We ran optPBE-vdW on Ge1 La1 Ni1 (space group P6̄m2, hexagonal) and found that its enthalpy of formation is -0.74 eV atom⁻¹.

When ordered Cs₀.₅Na₀.₅MgAs (space group P4mm, tetragonal) is calculated with DFT-r2SCAN, the theoretical band gap is 1.22 eV.

When Ag1 Li1 Zr4 (space group P4/mmm, tetragonal) is calculated with DFT-PBEsol, the volume per atom is 20.6 Å³ per atom.

When beta-Sn3N4 (space group P63/m) is calculated with DD-RSH-CAM, the theoretical band gap is 1.64 eV. When Sn3N4 (γ, spinel, Fd-3m) is measured, the band gap is 1.55 eV.

We ran rigid-ion Morse (force field) on O6 Si2 Sn1 (space group C2, monoclinic) and found that its volume per atom is 14.8 Å³ per atom.

We ran GFN1-xTB (tight binding) on wurtzite GaN (uniaxial strain ∥ [112̄0]: +1.2%) and found that its volume per atom is 13.0 Å³ per atom. When unstrained GaN (P63mc) is measured, the volume is 11.52 Å³/atom (diffraction).

We ran PET-OMAD-S (machine-learned potential) on rock-salt HfN (space group Fm-3m) (+5.4% shear strain between [001] and [110]) and found that its min. optical phonon freq. at Γ (imag. as negative) is 496.1 1/cm.

We ran DFT-r2SCAN on ordered Cd₀.₂Hg₀.₆Zn₀.₂Se (space group R3m, rhombohedral) and found that its min. optical phonon freq. at Γ (imag. as negative) is 17.25 1/cm, its mean phonon thermal conductivity κph at a temperature of 300 K is 0.610 W m-1 K-1, its κL (⊥ c, 300 K) is 0.730 W m-1 K-1 and its average κL at 300 K (isotopically pure) is 0.613 W m-1 K-1.